Computed values

- InGaS3 (No. 169), substitutional tin on the indium site (SnIn), 1 in every 6 substituted: PBEsol calculated width of the largest electronic gap close to E_F 1.270 eV, calculated ε(lowest unoccupied) − ε(highest occupied) 0.000 eV [measured: undoped InGaS3 (P61): band gap = 2.73 eV (imaging spectroscopic ellipsometry)]
- Sr2AlNbO6 (Fm-3m), As substituting for Nb, 1 in 4: PBEsol calculated width of the largest electronic gap close to E_F 2.808 eV, calculated ε(lowest unoccupied) − ε(highest occupied) 2.808 eV
- ZnO, substitutional phosphorus on the zinc site (PZn), 1 in every 24 substituted: HSE06 calculated width of the largest electronic gap close to E_F 1.874 eV, calculated ε(lowest unoccupied) − ε(highest occupied) 0.000 eV [measured: undoped ZnO (P63mc): band gap = 3.44 eV]
- CdC2O4 (No. 14): r²SCAN+D3(BJ) calculated width of the largest electronic gap close to E_F 3.815 eV, calculated ε(lowest unoccupied) − ε(highest occupied) 3.815 eV
- ScIn2AlO6 (No. 146), neutral indium-on-aluminum antisite (InAl), periodic cell with 40 atoms: HSEsol calculated width of the largest electronic gap close to E_F 4.284 eV, calculated ε(lowest unoccupied) − ε(highest occupied) 4.284 eV
- cubic SrTiO3 (No. 221), neutral oxygen-site vacancy (VO), periodic cell with 40 atoms: SCAN+rVV10 calculated width of the largest electronic gap close to E_F 2.392 eV, calculated ε(lowest unoccupied) − ε(highest occupied) 0.000 eV [measured: undoped SrTiO3 (Pm-3m): band gap = 3.2 eV (powder, photoelectrochemical photocurrent spectrum)]
- LiSrBi (No. 62): PBEsol calculated width of the largest electronic gap close to E_F 0.518 eV, calculated ε(lowest unoccupied) − ε(highest occupied) 0.518 eV
- Rb2PdSSe (Imm2): HISS calculated width of the largest electronic gap close to E_F 2.464 eV, calculated ε(lowest unoccupied) − ε(highest occupied) 2.464 eV
- InAl2PAs2 (No. 156): r2SCAN calculated width of the largest electronic gap close to E_F 1.310 eV, calculated ε(lowest unoccupied) − ε(highest occupied) 1.310 eV
- HfWO5 (No. 6), neutral oxygen-site vacancy (VO) (site 5 of 10), periodic cell with 28 atoms: HSE06 (remark: doubtful: the moment doesn't fit the electron count, so bands are partly filled on this k-mesh) calculated width of the largest electronic gap close to E_F 1.566 eV, calculated ε(lowest unoccupied) − ε(highest occupied) 0.000 eV, total spin magnetic moment of the cell 1 μ_B, largest atomic spin magnetic moment 0.834 μ_B
- InGaAs2 (No. 25), substitutional aluminum on the indium site (AlIn) (site 1 of 2), 1 in every 6 substituted: HISS calculated width of the largest electronic gap close to E_F 1.348 eV, calculated ε(lowest unoccupied) − ε(highest occupied) 1.348 eV [measured: Ga0.5In0.5As (alloy, F-43m): band gap = 0.72 eV (polycrystal, 300 K, direct, n = 5e16 to 2.5e18 cm-3, photoconductivity)]
- CsAuTeSe2 (C2/c), neutral Au-on-Te antisite, 30-atom cell: HSE06 calculated width of the largest electronic gap close to E_F 1.516 eV, calculated ε(lowest unoccupied) − ε(highest occupied) 0.000 eV